Simulation summary

Formula  Symmetry  System  Theory  Remark  Result  experimental value
Cu1 Pt1  Pmmn, #59  -  PET-OMat-S (machine-learned potential)  -  E_f -0.1 eV/atom  -
Co3 Sn1 Zn2  P-3m1, #164  lattice fixed to that of Co3Zn2Ge  DFT (r2SCAN)  -  density of states within about 0.2 eV of the Fermi energy 0.364 states/eV per atom  -
Cs4Pb4I3Cl9  Pm  +3% biaxial strain in the (100) plane, other dimensions held  M05-2X  -  calculated lowest direct band-gap energy E_dir 5.998 eV  -
Zr3NbFe2  P4/mmm  -  SevenNet-0 (machine-learned potential)  -  softest optical mode frequency at q = 0 (negative if unstable) 54.39 cm-1  -
Au1 Pd2 Te6  P-31c, #163  -  DFT-PBEsol  -  density of states within about 0.4 eV of the Fermi energy 0.504 states/eV per atom; relative energy taking the P-31m atomic ordering with 67% unlike-species pairs as zero 2.014 meV/atom  -
Ga2NAs  R3m  +1.6% biaxial strain in the (0001) plane  PBEsol+SOC  -  density of states within about 0.2 eV of the Fermi energy 0.115 states/eV per atom  -
Al2 Cu1 Ir2 Ti1  P4mm, #99  -  PET-OMat-S (machine-learned potential)  -  bulk modulus K 162 GPa  -
Bi1 Cd2 Cs2 P1  P4mm, #99  -  PET-OMAD-S (machine-learned potential)  -  softest optical mode frequency at q = 0 (negative if unstable) 44.30 cm-1  -
Be1 Pb3 S4  P-43m, #215  -  PET-MAD-S 1.6 (machine-learned potential)  doubtful: the cell is unstable against strain in DFT  C11 54.84 GPa; C12 42.20 GPa; C44 -28.25 GPa  -
Re3Ir  Pm-3m  +1% biaxial strain in the (001) plane  DFT (r2SCAN)  -  calculated electronic band gap 0.0 eV  -
Pb3 Se3 Te4 Zn4  R3m, #160  -  hybrid DFT (HSE06)  -  calculated lowest direct band-gap energy E_dir 1.119 eV  -
La2Zr2O7 pyrochlore  -  6 GPa  r²SCAN+SOC  -  average volume per atom 14 Å^3/atom  La2Zr2O7 (Fd-3m) at ambient pressure: volume 14.35 Å³/atom (diffraction)
Ag2 Cd1 Ge1 S4  Pmn21, #31  -  hybrid DFT (HSE06)  -  calculated electronic band gap 1.8 eV  Ag2 Cd1 Ge1 S4 (orthorhombic): band gap 2.32 eV
Ge2 Pd1 Pt1  Pmn21, #31  -0.75% isotropic strain within the (001) plane  PET-OMat-S (machine-learned potential)  -  average volume per atom 17 Å^3/atom  -
S2 Sn1  R-3m, #166  lattice fixed to that of SnSe2  DFT (r2SCAN)  -  calculated lowest direct band-gap energy E_dir 1.689 eV  unstrained S2 Sn1 (CdI2 type (C6), P-3m1): smallest direct gap 2.88 eV (direct transition, optical absorption)
YAlN2  C2/m  -  DFT-PBEsol  -  average nearest-neighbor distance at the 6-coordinate Y site 2.338 angstrom  -